crystal, symmetry, system, theory, result, observed
(11-23)-oriented rhombohedral ordered CdTe0.75S0.25 surface, R3m, -, r2SCAN, surface energy γ 0.34 J/m2, -
monoclinic zirconium molybdenum carbide Zr2Mo2C3, C2/m, -, "r2SCAN, at 300 K with vibrations", r2SCAN volume at room temperature including vibrational effects 13.25 A^3/atom, -
tetragonal intermetallic VZnAl2, P4/mmm, -, r2SCAN, bulk modulus B 109 GPa, -
rhombohedral Lu2C3N6, R32, -, G0W0 with the Bethe-Salpeter equation (from r2SCAN), calculated optical band gap (G0W0-BSE) 4.86 eV; lowest G₀W₀-BSE excitation energy at Q = 0 4.90 eV; calculated binding energy of the exciton associated with the optical gap 1.01 eV, -
triclinic intermetallic Li2Pt2Sn, P-1, -, r2SCAN+rVV10, charge-current spin polarization Pj (majority spin positive) 0.00 %; rms electron velocity at the Fermi level 6.33 10⁵ m/s; lowest plasma frequency ωp along any direction 2.83 eV; ρλ 20.5 10⁻¹⁶ Ω m²; ρλ figure of merit along the optimum axis 15.7 10⁻¹⁶ Ω m²; resistivity times electron mean free path along the axis where the product is largest 35.9 10⁻¹⁶ Ω m², -
InSbS3, Pnma, -, HSE06+D3, formation energy -0.52 eV atom⁻¹, -
orthorhombic ordered MgSe0.5S0.5, Pna21, temperature: 300, r2SCAN, "lattice contribution to the thermal conductivity at room temperature, maximized over direction (Boltzmann equation, r2SCAN functional) 12.09 W m-1 K-1; direction-averaged phonon thermal conductivity of the isotopically pure crystal at room temperature from the Boltzmann transport equation with r2SCAN 11.63 W m-1 K-1; four-phonon scattering rate of heat-carrying phonons normalized to their total rate at room temperature (Boltzmann equation, r2SCAN functional) 9.3 %; Λ50 at room temperature (phonon BTE, r2SCAN) 103.8 nm; phononic thermal conductivity κph parallel to the crystallographic a axis at room temperature from the BTE at the r2SCAN level 10.66 W m-1 K-1; BTE-calculated b-direction phonon thermal conductivity κph at room temperature in r2SCAN 10.56 W m-1 K-1", -
rhombohedral intermetallic Ir3Pt, R-3m, -, "r2SCAN, from the optical spectrum", free-carrier plasma frequency ωp 7.95 eV, -
DyAl2, Fd-3m, -, PBEsol, electron-phonon resistivity at 300 K 46.6 μΩ cm, -
(2 0 -1)-oriented monoclinic thorium tantalum oxide ThTa2O7 surface, C2/m, -, r2SCAN, surface energy γ 0.92 J/m2, -
monoclinic AgGaS2O8, C2/m, -, HSE06, magnetization M 0.00 μB/atom, -
cubic intermetallic ScNbRu2, Fm-3m, -, G0W0 from r2SCAN, G0W0 electron lifetime at 2 eV 11.5 fs; inelastic mean free path (IMFP) of 2 eV electrons from G₀W₀ 3.4 nm; inelastic mean free path (IMFP) of 5 eV electrons from G₀W₀ 1.0 nm; G0W0 quasiparticle lifetime of holes 2 eV below the Fermi level 20.6 fs; hot-hole inelastic mean free path λh at 2 eV from one-shot GW 7.6 nm, -
tetragonal Hg5OS4, I-4m2, -, r2SCAN, mass density 7.91 g/cc; formation energy with respect to competing phases 169 meV atom⁻¹; cohesive energy Ec 1.89 eV atom⁻¹; electronic density of states at the Fermi level N(EF) 0.01 per eV per atom, -
tetragonal strontium antimonide Sr2Sb, I4/mmm, -, r2SCAN+rVV10, average volume per atom 37.1 A^3/atom, volume 36.29 Å³/atom (diffraction)
tetragonal palladium zinc phosphide Pd5ZnP, P4/mmm, -, r2SCAN, G 61 GPa; Young's modulus of elasticity 163 GPa, -
tetragonal vanadium silicide V3Si, P42/n, -, r2SCAN, magnetization M 0.00 μB/atom, -